DFT results

DFT (PBEsol) predicts that SiGe(100) surface (Iba2) (hydrogen-terminated film, 10.2 Å thick) has an ionization potential of 4.09 eV. rev-vdW-DF2 gives a 2D form of WMoSeTe₃ (Pm) (2-layer) (remark: doubtful) an ionization potential of 5.22 eV. DFT (PBEsol) gives InGa₂P₃(010) surface (Imm2) (t_film = 11.8 Å) an ionization potential of 5.28 eV. LAK gives a thin (0001)-oriented layer of magnesium metatitanate (roughly 9 angstroms thick) an ionization potential of 4.64 eV. DFT (PBEsol) gives In₄AlP₄Sb(100) surface (I-4) (t_film = 9.3 Å) an ionization potential of 4.57 eV. HSE06+D3(BJ) predicts that CaMgH₄(100) surface (P2₁/m) (t_film = 11.5 Å) has an ionization potential of 6.47 eV. HSE06@PBE gives a thin (100)-oriented layer of InGa₂P₂As (≈8-Å-thick layer with the outermost As substituted by Sb, indices in the ordered crystal's lattice basis) an ionization potential of 5.35 eV. PBEsol+D3 gives the (11-20) surface of CsLuS2 (P63/mmc) (7.9 Å film) an ionization potential of 3.94 eV. When ZrS2 (P-3m1) is measured, the ionisation energy is 6.9 eV (single crystal, (001) face, photoemission threshold). DFT-LDA predicts that zirconium(IV) sulfide(100) surface (Pca2₁) (t_film = 9.6 Å) has an ionization potential of 4.59 eV. DFT-LDA gives a 2D form of PbSnO₂ (P4mm) (1-layer) (remark: doubtful) an ionization potential of 5.68 eV. As measured, SnS2 (P-3m1) has an ionisation energy of 6.44 eV (single crystal, 300 K, slight surface contamination, possible band bending, XPS). r²SCAN+rVV10 predicts that a 2D form of 1T-tin(IV) sulfide (2-layer) has an ionization potential of 7.05 eV. DFT (PBE) predicts that ZrSiN₂O(010) surface (Cc) (t_film = 11.5 Å) has an ionization potential of 6.08 eV. PW91 predicts that antifluorite magnesium germanide(111) surface (t_film = 3.7 Å) has an ionization potential of 3.56 eV. Experiment gives ZnO (P63mc) an ionisation energy of 7.82 eV (photoemission threshold). HSE06 hybrid DFT predicts that rocksalt zinc(II) oxide(110) surface (Fm-3m) (t_film = 15.1 Å) has an ionization potential of 6.18 eV. HSE06@PBE predicts that ZnSiCS(11-20) surface (R3m) (t_film = 9.9 Å) has an ionization potential of 5.55 eV. DFT (PBEsol) predicts that a substitutional As atom in a sheet of carbon (1/32 substitution) (remark: doubtful) has an ionization potential of 4.31 eV. Experiment gives the (110) surface of ZnS (F-43m) an ionisation energy of 7.5 eV ((110) face, photoemission). RPBE predicts that the (110) surface plane of sphalerite (zinc sulphide) (t_film = 9.5 Å) has an ionization potential of 5.94 eV. In the lab, the (110) surface of ZnSe (F-43m) shows an ionisation energy of 6.82 eV ((110) face). DFT (PBEsol) gives sphalerite zinc(II) selenide(110) surface (t_film = 6.0 Å) an ionization potential of 5.67 eV. Experimentally, CsI (Pm-3m) has an ionisation energy of 6.4 eV (photoemission threshold). HSE06 hybrid DFT predicts that CsCl-type cesium iodide(110) surface (Pm-3m) (t_film = 6.6 Å) has an ionization potential of 5.71 eV. PBEsol+D3(BJ) predicts that a 2D form of InGaSe₂ has an ionization potential of 5.36 eV. HSEsol predicts that MgSnSSe(11-20) surface (R3m) (t_film = 7.8 Å) has an ionization potential of 5.10 eV. r2SCAN meta-GGA gives a 2D form of ZnTiAs₂S₈ (C2) (1-layer) an ionization potential of 6.21 eV. DFT (PBEsol) gives a sheet of Sb4SeSTe4 (remark: doubtful) an ionization potential of 5.60 eV. DFT-LDA gives NaLiS₂(010) surface (C2/m) (t_film = 11.4 Å) an ionization potential of 4.71 eV. PBE+D3 gives a 2D form of AuAlSe₂ (Pmn2₁) (3-layer) (remark: doubtful) an ionization potential of 5.17 eV. r²SCAN+D3(BJ) predicts that a 2D form of BiSb₅Te₉ (Cm) (2-layer) has an ionization potential of 4.90 eV. HSE06@PBE gives Li₃Al₂GaO₆(010) surface (C2/m) (t_film = 8.5 Å) an ionization potential of 7.36 eV. r2SCAN meta-GGA gives Cs₂MgCdBr₆(10-10) surface (P-3m1) (t_film = 19.7 Å) an ionization potential of 6.11 eV. DFT (PBE) gives a thin (110)-oriented layer of gallium antimonide (approx. thickness 9 Å, P instead of the outermost Sb) an ionization potential of 4.70 eV. DFT (PBEsol) predicts that the (001) surface of GeSiO4 (P21/c) (9.4 Å film) has an ionization potential of 7.18 eV. Experiment gives the (110) surface of GaP (F-43m) an ionisation energy of 5.95 eV ((110) face). DFT (PBE) predicts that zincblende gallium(III) phosphide(110) surface (F-43m) (t_film = 5.8 Å) has an ionization potential of 5.42 eV. DFT-LDA gives the (100) surface plane of potassium tetrachloroaurate(III) (I4/mcm) (t_film = 10.6 Å) an ionization potential of 7.12 eV.